BaScAu2 in P4/mmm by DFT-HSE06 -> calculated band gap 0.00 eV
Ti2CuNi3Al2 in P-4m2 by DFT-HSE06 -> calculated band gap 0.00 eV
Sc4In2O in I4/mmm by LDA (VWN) -> calculated band gap 0.00 eV
Ga5P2As3 in Imm2 by r2SCAN0 -> calculated band gap 2.70 eV; vs measured: GaAs0.6P0.4 (alloy, F-43m): band gap = 1.91 eV (300 K)
Ba2AgAuO4 in C2/m, +2.25% shear, axes [100] and [001] by DFT-HSE06 -> calculated band gap 2.15 eV
BaSrCrTaO6 in F-43m, at 8 GPa by HSE12 (remark: not the ground state) -> calculated band gap 4.32 eV
VWSi2C4 in P3m1 by DFT-HSE06 -> calculated band gap 0.00 eV
BaSrCl2Br2 in P4mm by DFT-HSE06 -> calculated band gap 5.36 eV
Au2GaAlSe4 in I-42m by DFT-r2SCAN -> calculated band gap 0.00 eV
ZnSe by B1WC -> calculated band gap 2.23 eV; vs measured: band gap = 2.58 eV (298 K, direct)
Sc2InGaO6 in P-3m1, under 6 GPa pressure by QSGW -> calculated band gap 5.18 eV
Cu4BP in P4/mmm, in the Ni4BP lattice by DFT-HSE06 -> calculated band gap 0.00 eV
ZnLa2 in P4/mmm by DFT-PBEsol -> calculated band gap 0.00 eV
YAgSSe in Cmm2, +2.25% uniaxial strain along [010], other dimensions held by DFT-HSE06 -> calculated band gap 1.85 eV
HfZrPtTe4S2 in Cm by DFT-HSE06 -> calculated band gap 0.00 eV
Cu2GaGe3 in P-4m2 by DFT-r2SCAN -> calculated band gap 0.00 eV
BaGeF4 in Amm2 by HISS -> calculated band gap 5.63 eV
Pb2Se3S in Pm by DFT-r2SCAN -> calculated band gap 0.86 eV
HfSSe in P3m1 by HSE06+D3(BJ) -> calculated band gap 0.35 eV
ScNiSi in P-62m, on the lattice of ScNiAl by HSE12s -> calculated band gap 0.00 eV
ErIrSi3 in I4mm by DFT-PBEsol -> calculated band gap 0.00 eV
LaYBi2 in R-3m, +1% isotropic strain within the (10-10) plane by HSE12 -> calculated band gap 0.00 eV
CuNb2Sb3 in P-4m2 by MN12-SX -> calculated band gap 0.00 eV
Hf2PtSSe5 in P3m1 by DFT-HSE06 -> calculated band gap 0.89 eV